How well do first-principles methods describe NH4GdP4O12 (C2/c)?

Volume
- calculated, r2SCAN: 10.98 Å³/atom
- measured: 11.09 Å³/atom (293 K, diffraction)